First-principles data

With MACE-MPA-0 (machine-learned potential), we obtain for rhombohedral ordered Sn0.5Ge0.2Si0.3 in R3m, no. 160 an elastic tensor component C44 of 13.33 GPa, a Poisson's ratio (Voigt–Reuss–Hill average) of 0.363 and a hardness (Vickers, empirical estimate) of 2.543 GPa.
With revPBE, we obtain for a Mn dopant on a Hf site in C15 Zn2Hf in Fd-3m, no. 227 (1 in 8) (remark: doubtful: it includes the strain energy of another functional's geometry) a substitution energy E_sub of 1.06 eV.
Calculations on the monoclinic NbHf5C6 (010) surface in C2/m, no. 12 (14.7 Å film) with DFT (PBE) yield a ⟨dNN⟩ of 2.236 Å, a geometric slab thickness excluding atomic radii of 12.87 Å and a minimum distance between any two atoms of 2.138 Å.
Calculations on tetragonal ordered LiZnAs0.5P0.5 in P-4m2, no. 115 with PET-OMat-S (machine-learned potential) yield a cell volume per atom of 16.8 Å³ per atom.
With DFT (PBE), we obtain for a neutral vacancy on the Ga sublattice in a sheet of gallium(II) sulfide (36-atom cell) a distance between the outermost atomic planes of 4.704 Å, an average outward displacement of the defect's nearest neighbors of 0.117 Å and a maximum displacement of a host atom from its unrelaxed position of 0.796 Å.
Calculations on the orthorhombic WTi (100) surface in Cmmm, no. 65 (4.7 Å film) with r2SCAN+SOC yield a mean density of states in a window of roughly ±0.2 eV centred on EF of 1.017 states/eV per atom.
With HSE06@PBE, we obtain for the wurtzite silicon carbide (11-20) surface (6.2 Å film, hydrogen-capped) a computed VBM–CBM gap of 4.43 eV. In experiments on bulk SiC (2H, P63mc), the band gap is 3.2 eV.
With DFT (PBEsol), we obtain for orthorhombic NbTiSi4 in F222, no. 22 a formation energy per atom of -0.67 eV atom⁻¹.
Calculations on cubic ordered Sr0.5Ca0.5TiO3 in Fm-3m, no. 225 with DFT (PBE) (remark: doubtful: the cell and its end members may not have kept one structure) yield a ΔE_mix vs. Pm-3m SrTiO3 and Pm-3m CaTiO3 of 2.691 meV per atom.
With DFT (PBE), we obtain for Cd substituting for Li (site 2 of 5) in Li5CuCl6 in P3m1 (1 in 15) a substitution energy E_sub of 3.45 eV.
Calculations on a neutral Nb-on-Co antisite defect in cubic Laves phase Co2Nb (24-atom cell, Nb-rich) with DFT (PBEsol) (remark: doubtful: it includes the strain energy of another functional's geometry) yield a defect formation energy of 0.03 eV.
Calculations on the (010) surface of ThWB4 in Cmmm (14.4 Å film) with DFT (PBEsol) yield a mean density of states in a window of roughly ±0.2 eV centred on EF of 0.364 states/eV per atom.
Calculations on a Si dopant on an Al site (next to 8 Al and 4 W) in tetragonal Al5CuMoW in P4/mmm, no. 123 (1 in 20) with DFT (PBEsol) yield a mean density of states in a window of roughly ±0.4 eV centred on EF of 0.224 states/eV per atom.
Calculations on the (11-20) surface of MnFe3 in P-6m2 (6.1 Å film) with MEAM (force field) yield a specific surface energy of 2.16 J m-2.
Calculations on a neutral vacancy on the Si sublattice (site 6 of 6) in rhombohedral ordered Ge0.4Si0.6 in R3m, no. 160 (40-atom cell, Ge-rich) with PET-OMat-S (machine-learned potential) yield a defect formation energy of 2.42 eV.
With DFT-LDA, we obtain for tetragonal Si3C in P-4m2, no. 115 a cell volume per atom of 14.2 Å³ per atom.
With PBE+D3(BJ), we obtain for the trigonal SnSi4C3Ge2 (11-20) surface in P3m1, no. 156 (6.9 Å film) a computed VBM–CBM gap of 0.00 eV.
With PET-OMat-S+D3(BJ) (machine-learned potential), we obtain for trigonal ordered Hf0.25Zr0.75Se2 in P-3m1, no. 164 a bulk elastic modulus of 41 GPa.
With PET-MAD-S 1.6+D3(BJ) (machine-learned potential), we obtain for the (10-10) surface of LiCaP in P-62m (12.0 Å film) a specific surface energy of 1.30 J m-2.
With DFT-LDA, we obtain for a neutral Pb vacancy (next to 2 S and 4 Se) in Pb2SSe in P4/mmm (32-atom cell) an average outward displacement of the defect's nearest neighbors of 0.021 Å and a maximum displacement of a host atom from its unrelaxed position of 0.109 Å.
With PBE+D3(BJ), we obtain for a neutral I self-interstitial in CsCl-type cesium iodide in Pm-3m, no. 221 (32-atom cell) a computed largest energy gap near the Fermi level of 2.117 eV and a computed energy of the lowest unoccupied state relative to the highest occupied state of 0.242 eV. Experimentally, undoped CsI (Pm-3m) has a band gap of 6.2 eV.
Calculations on the (110) surface of LaH3 in Fm-3m (7.8 Å film) with DFT (PBEsol) yield a computed VBM–CBM gap of 0.90 eV. Measurements on bulk LaH3 (Fm-3m) find an optical gap of 1.87 eV.
With DFT-LDA, we obtain for TiO2(B) in C2/m (remark: doubtful: it includes the strain energy of another functional's geometry) a formation energy per atom of -3.37 eV atom⁻¹. As measured, TiO2 (rutile, P42/mnm) has a formation enthalpy of -944 kJ/mol (298 K).
With DFT-LDA, we obtain for a neutral vacancy on the Li sublattice in hexagonal Ga4YLi in P-6m2, no. 187 (36-atom cell) a mean density of states in a window of roughly ±0.4 eV centred on EF of 0.120 states/eV per atom.